| crystal | symmetry | system | experiment | functional | remark | result |
|---|---|---|---|---|---|---|
| SrRuP | P4/nmm, #129 | biaxially strained by -1.6% in the (001) plane | - | GGA-PBEsol | - | D(E) averaged from about 0.2 eV below to about 0.2 eV above E_F 0.581 states/eV per atom; total energy per atom referenced to zero strain 6.576 meV atom⁻¹; mean in-plane normal stress in the tension-positive convention -2.818 GPa |
| BiSeBr | P21/m | +2.25% shear strain between [010] and [100] | - | HSE06+D3 | - | lowest zone-centre optic mode frequency (negative when imaginary) 31.61 1/cm |
| NbAuLi | Cmme | - | - | r²SCAN | without LO-TO splitting | highest-frequency Γ mode without LO–TO splitting 350 1/cm |
| ordered Ba0.5Sr0.5PdAs | P-3m1, #164 | - | - | r²SCAN | - | ρλ along the c-axis 75.67 10⁻¹⁶ Ω m² |
| WZ aluminium arsenide | - | - | AlAs (F-43m): band gap = 2.16 eV | sX-LDA | - | calculated band gap 2.07 eV |
| Sr2ZnS2F2 | P-4m2, #115 | - | - | GGA-PBEsol | - | electron effective mass m* 0.33 m₀ |
| zinc orthogermanate | I-42d, #122 | - | Zn2GeO4 (R-3): density = 4.823 g/cm³ | r²SCAN | - | crystallographic density D_x 5.268 g/cm^3; average nearest-neighbor distance ⟨d_NN⟩ 1.817 angstrom; lattice constant a 7.118 angstrom; unit-cell edge length c 6.654 angstrom; average nearest-neighbor distance at the 4-coordinate Ge site 1.760 angstrom |
| ordered ZrAgAl0.75Ga0.25 | Imm2, #44 | - | - | SevenNet-l3i5 (machine-learned potential) | - | E_form -0.34 eV atom⁻¹ |